IrNiGe (P63/mmc) by r2SCAN+rVV10 -> density of states N(E) averaged over approximately E_F ± 0.2 eV 0.515 states/eV per atom
ordered Zr₀.₅Ti₀.₅O₂ (Pmn2₁), (001)-plane biaxial strain: -2% by DFT-PBEsol -> maximum first-shell O–neighbour separation r_max 2.124 Å, out-of-plane strain normal to (001) 2.408 %
Sr₄Bi₃ (I4̄3d) by DFT (LDA) (remark: doubtful: the average over energy may be far from the value at the Fermi level itself, and can even change the other way) -> density of states N(E) averaged over approximately E_F ± 0.4 eV 0.530 states/eV per atom
InAl3N4 (P3m1), at 10 GPa by DFT-PBEsol -> conduction-band effective mass 0.29 m₀
NaPtInPb (F4̄3m) by PET-OMat-S (machine-learned potential) -> isotropic shear modulus μ (Hill approximation) 12.98 GPa, VRH-averaged elastic modulus E 36.42 GPa, C11 72.26 GPa, C12 57.55 GPa, C44 18.98 GPa, ν_H 0.403
TiGe (F4̄3m) by DFT-PBEsol (remark: doubtful: the cell is unstable against strain in DFT) -> C11 53.79 GPa, C12 71.96 GPa, C44 -19.12 GPa
LuAuAl (F4̄3m) by DFT-PBEsol -> lowest zone-center optical phonon frequency (negative if imaginary) 131.5 cm-1
La₆CdInC₂ (P4/mmm), (110)-plane biaxial strain: +2.4% by MACE-MPA-0 (machine-learned potential) -> mean atomic volume 28.6 Å³ per atom
CrWN₂ (P6̄m2), (0001)-plane biaxial strain: -1.5% by PET-OMat-S (machine-learned potential) -> mean atomic volume 9.3 Å³ per atom
ordered Ge₀.₅Sn₀.₅O₂ (Cmmm) by MACE-MPA-0 (machine-learned potential) -> isotropic shear modulus μ (Hill approximation) 103.2 GPa, VRH-averaged elastic modulus E 262.2 GPa, ν_H 0.270, isotropic aggregate V_P 7.182 km/s, polycrystalline shear wave velocity 4.032 km/s, θ_D from elastic constants 598.3 K
K2Te (Fm-3m) by DFT-PBE -> mean atomic volume 46.6 Å³ per atom [expt.: volume = 46.50 Å³/atom (diffraction)]
AlIn2GaO6 (R3), -1.5% biaxial strain in the (0001) plane by DFT-PBE -> out-of-plane strain normal to (0001) 1.253 %
rhombohedral BiAlO3 (R3c) by DFT-PBE -> mean atomic volume 11.4 Å³ per atom
GeSn2N4 (P21/m) by DFT (LDA) -> conduction-band effective mass 0.15 m₀
PbRe₂O₆ (R3̄m), +2.4% axial strain in the [0001] direction by DFT-PBE (remark: doubtful) -> density of states N(E) averaged over approximately E_F ± 0.4 eV 0.412 states/eV per atom, ΔE vs. the undeformed cell 9.064 meV atom⁻¹
B2 LaHg by DFT-r2SCAN -> mean atomic volume 29.6 Å³ per atom [expt.: volume = 28.25 Å³/atom (diffraction)]
Li₂CaSiO₄ (P3₁21) by DFT-PBEsol -> mean atomic volume 10.6 Å³ per atom [expt.: Li2CaSiO4 (I-42m): volume = 10.33 Å³/atom (diffraction)]
ordered Al₀.₅Ga₀.₅As (Pm) by PET-OMAD-S (machine-learned potential) -> mean atomic volume 22.8 Å³ per atom
K₂SbNbO₆ (Fm3̄m) by MACE-MPA-0 (machine-learned potential) -> mean atomic volume 13.1 Å³ per atom
LaMnGa₂ (P4/mmm) by DFT-PBE -> density of states N(E) averaged over approximately E_F ± 0.2 eV 0.814 states/eV per atom, average v_F 3.056 10⁵ m/s, spin polarization near the Fermi level -35.49 %, maximum local spin moment 3.064 μB
mullite-type Bi₂Al₄O₉, +1% axial strain in the [010] direction by DFT-PBE (remark: doubtful) -> directional harmonic mean hole mass ⟨1/m_h*⟩⁻¹ 2.143 m₀
Mg₃SeTe₂ (P6̄m2) by DFT-PBE -> conduction-band effective mass 0.36 m₀
AuI (P4₂/ncm) by PBE+D3 -> conduction-band effective mass 0.53 m₀
EuSrO2 (P2/m) by DFT-PBE -> a 6.302 Å, unit-cell edge length b 3.623 Å, lattice parameter c 8.881 Å, density 6.671 g/cm³, mean nearest-neighbour distance 2.546 Å, β (conventional cell) 90.09 deg
ZrTiGe2 (Pmmn) by DFT-PBE -> ΔE_f -0.54 eV atom⁻¹
NaAgIBr (R3m) by WC -> mean atomic volume 27.3 Å³ per atom
Chevrel-phase BaMo₆S₈, (0001)-plane biaxial strain: -1.5% by DFT-PBEsol -> density of states N(E) averaged over approximately E_F ± 0.4 eV 0.521 states/eV per atom, ΔE vs. the undeformed cell 3.531 meV atom⁻¹, half-trace of the in-plane stress tensor (compression negative) -2.182 GPa
Sn₂GeSiO₆ (R3) by SevenNet-l3i5 (machine-learned potential) -> C44 1.45 GPa
Ge₃C (P4̄m2) by DFT-PBEsol -> K_0 102 GPa
PbZrO₃ (Amm2), +1.5% axial strain in the [010] direction by HSE06@PBE -> computed minimum vertical band gap 3.956 eV
MoSSe (P3m1), +1.5% biaxial strain in the (0001) plane by PET-OMAD-S+D3(BJ) (machine-learned potential) -> ΔE vs. the undeformed cell 6.341 meV atom⁻¹, half-trace of the in-plane stress tensor (compression negative) 3.784 GPa
Sn₃MgO₄ (Amm2), ε_biax = +1.6% in the (001) plane, all other strains zero by PBE+D3(BJ) -> lowest zone-center optical phonon frequency (negative if imaginary) 74.91 cm-1, mean high-frequency relative permittivity 6.221